Ga2MgS4 (R3m, No. 160) by SevenNet-0 (machine-learned potential) -> elastic constant C44 18.38 GPa, Poisson's ratio (Hill average) 0.381, longitudinal speed of sound in a polycrystal 5.218 km/s, transverse speed of sound in a polycrystal 2.287 km/s, elastic Debye temperature 284.1 K
ZnCuCoSr (R3m, No. 160) by MACE-MPA-0 (machine-learned potential) -> elastic constant C44 15.53 GPa, Poisson's ratio (Hill average) 0.259, longitudinal speed of sound in a polycrystal 4.009 km/s, transverse speed of sound in a polycrystal 2.286 km/s, elastic Debye temperature 275.2 K
rock-salt ZnTe (Fm-3m) by BEEF-vdW -> elastic constant C44 15.43 GPa, Poisson's ratio (Hill average) 0.331, longitudinal speed of sound in a polycrystal 3.303 km/s, transverse speed of sound in a polycrystal 1.662 km/s, elastic Debye temperature 190.1 K [observed: ZnTe (F-43m): Poisson's ratio 0.3 (isotropic average of measured elastic constants), longitudinal speed of sound 3.8 km/s (298 K), Debye temperature 220 K]
AlLiNb4C2 (P-6m2, No. 187) by PET-OMat-S (machine-learned potential) -> elastic constant C44 33.64 GPa, Poisson's ratio (Hill average) 0.241, longitudinal speed of sound in a polycrystal 5.275 km/s, transverse speed of sound in a polycrystal 3.083 km/s, elastic Debye temperature 409.2 K
ZnSiO3 (R3c, No. 161) by DFT (PBEsol) -> elastic constant C44 127.7 GPa, Poisson's ratio (Hill average) 0.255, longitudinal speed of sound in a polycrystal 8.932 km/s, transverse speed of sound in a polycrystal 5.120 km/s, elastic Debye temperature 831.8 K
Pt2PdCo5 (R3m, No. 160) by EAM (force field) -> elastic constant C44 59.93 GPa, Poisson's ratio (Hill average) 0.363, longitudinal speed of sound in a polycrystal 4.714 km/s, transverse speed of sound in a polycrystal 2.188 km/s, elastic Debye temperature 313.8 K
Al3RhNi2 (P3m1, No. 156) by MACE-MPA-0 (machine-learned potential) -> elastic constant C44 55.90 GPa, Poisson's ratio (Hill average) 0.323, longitudinal speed of sound in a polycrystal 5.816 km/s, transverse speed of sound in a polycrystal 2.974 km/s, elastic Debye temperature 417.3 K
ZnGe3C2 (P3m1, No. 156) by PET-MAD-S 1.6 (machine-learned potential) -> elastic constant C44 45.84 GPa, Poisson's ratio (Hill average) 0.323, longitudinal speed of sound in a polycrystal 5.145 km/s, transverse speed of sound in a polycrystal 2.630 km/s, elastic Debye temperature 353.4 K
Fe2TiScC (P4/mmm, No. 123) by PET-OMat-S (machine-learned potential) -> elastic constant C44 20.91 GPa, Poisson's ratio (Hill average) 0.354, longitudinal speed of sound in a polycrystal 5.950 km/s, transverse speed of sound in a polycrystal 2.831 km/s, elastic Debye temperature 408.8 K
NiMgC2O6 (R-3, No. 148) by MACE-MPA-0 (machine-learned potential) -> elastic constant C44 51.46 GPa, Poisson's ratio (Hill average) 0.256, longitudinal speed of sound in a polycrystal 7.539 km/s, transverse speed of sound in a polycrystal 4.316 km/s, elastic Debye temperature 675.7 K
Hg3MgTe4 (P-4m2, No. 115) by DFT (PBEsol) -> elastic constant C44 18.18 GPa, Poisson's ratio (Hill average) 0.354, longitudinal speed of sound in a polycrystal 2.888 km/s, transverse speed of sound in a polycrystal 1.372 km/s, elastic Debye temperature 141.4 K
ScTi2BiO6 (I4mm) by PET-OMat-S (machine-learned potential) -> elastic constant C44 17.46 GPa, Poisson's ratio (Hill average) 0.359, longitudinal speed of sound in a polycrystal 5.196 km/s, transverse speed of sound in a polycrystal 2.436 km/s, elastic Debye temperature 332.8 K
CrTiC (R3m, No. 160) by SevenNet-l3i5 (machine-learned potential) -> elastic constant C44 44.87 GPa, Poisson's ratio (Hill average) 0.347, longitudinal speed of sound in a polycrystal 6.404 km/s, transverse speed of sound in a polycrystal 3.102 km/s, elastic Debye temperature 460.6 K
Re3Si (Fm-3m, No. 225) by HSE06 hybrid DFT -> elastic constant C44 64.21 GPa, Poisson's ratio (Hill average) 0.411, longitudinal speed of sound in a polycrystal 5.009 km/s, transverse speed of sound in a polycrystal 1.947 km/s, elastic Debye temperature 273.4 K
SbCr2AlO6 (R3, No. 146) by MACE-MPA-0+D3(BJ) (machine-learned potential) -> elastic constant C44 69.84 GPa, Poisson's ratio (Hill average) 0.338, longitudinal speed of sound in a polycrystal 7.125 km/s, transverse speed of sound in a polycrystal 3.528 km/s, elastic Debye temperature 532.1 K
Pt5Fe3Mn2 (P4/mmm, No. 123) by MACE-MPA-0 (machine-learned potential) (remark: not the ground state) -> elastic constant C44 112.0 GPa, Poisson's ratio (Hill average) 0.317, longitudinal speed of sound in a polycrystal 4.633 km/s, transverse speed of sound in a polycrystal 2.400 km/s, elastic Debye temperature 328.9 K
MgAg2SiTe4 (I-4, No. 82) by PET-OMat-S (machine-learned potential) -> elastic constant C44 19.79 GPa, Poisson's ratio (Hill average) 0.334, longitudinal speed of sound in a polycrystal 3.386 km/s, transverse speed of sound in a polycrystal 1.692 km/s, elastic Debye temperature 178.1 K
AgZrSi2 (P4/nmm, No. 129) by PET-OMat-S (machine-learned potential) -> elastic constant C44 73.73 GPa, Poisson's ratio (Hill average) 0.263, longitudinal speed of sound in a polycrystal 5.739 km/s, transverse speed of sound in a polycrystal 3.253 km/s, elastic Debye temperature 418.0 K
Ti3S (P6_322, No. 182) by r2SCAN meta-GGA -> elastic constant C44 24.15 GPa, Poisson's ratio (Hill average) 0.394, longitudinal speed of sound in a polycrystal 6.202 km/s, transverse speed of sound in a polycrystal 2.594 km/s, elastic Debye temperature 339.6 K
InGa3P3Sb (P3m1) by BEEF-vdW -> elastic constant C44 29.50 GPa, Poisson's ratio (Hill average) 0.253, Vickers hardness (empirical estimate) 5.199 GPa, longitudinal speed of sound in a polycrystal 4.801 km/s, transverse speed of sound in a polycrystal 2.760 km/s, elastic Debye temperature 313.2 K
Sn6AgCo (R-3, No. 148) by PET-OMat-S (machine-learned potential) -> elastic constant C44 21.19 GPa, Poisson's ratio (Hill average) 0.363, longitudinal speed of sound in a polycrystal 3.079 km/s, transverse speed of sound in a polycrystal 1.428 km/s, elastic Debye temperature 164.3 K
FeRu2Co (P4/mmm, No. 123) by PET-OMat-S (machine-learned potential) -> elastic constant C44 198.0 GPa, Poisson's ratio (Hill average) 0.205, longitudinal speed of sound in a polycrystal 5.928 km/s, transverse speed of sound in a polycrystal 3.609 km/s, elastic Debye temperature 516.1 K
Pt4Cd2InGa (P4/mmm) by PET-MAD-S 1.6 (machine-learned potential) -> elastic constant C44 53.11 GPa, Poisson's ratio (Hill average) 0.373, longitudinal speed of sound in a polycrystal 3.645 km/s, transverse speed of sound in a polycrystal 1.640 km/s, elastic Debye temperature 215.7 K
Ga7AlP4Bi4 (R3m, No. 160) by SevenNet-l3i5 (machine-learned potential) -> elastic constant C44 20.28 GPa, Poisson's ratio (Hill average) 0.324, longitudinal speed of sound in a polycrystal 3.658 km/s, transverse speed of sound in a polycrystal 1.865 km/s, elastic Debye temperature 209.3 K